DFT results

Sr2HfRuO6 in I4/m, No. 87 / DFT (PBEsol) / density of states within about 0.2 eV of the Fermi level 0.268 states/eV per atom / spin polarisation near the Fermi level -94.23 % / largest spin moment on one atom 1.053 μB
monoclinic InGaO3 in C2/m, No. 12 / SevenNet-l3i5 (machine-learned potential) / volume 12.9 Å³ per atom [experiment: InGaO3 (P63/mmc): volume = 11.42 Å³/atom (diffraction)]
MgZnSe2 in R3m / PBEsol+D3 / calculated smallest direct gap 1.806 eV
(001)-oriented InBi surface in P4/nmm, No. 129, 9.7 Å thick film / PW91 (remark: doubtful) / density of states within about 0.2 eV of the Fermi level 0.333 states/eV per atom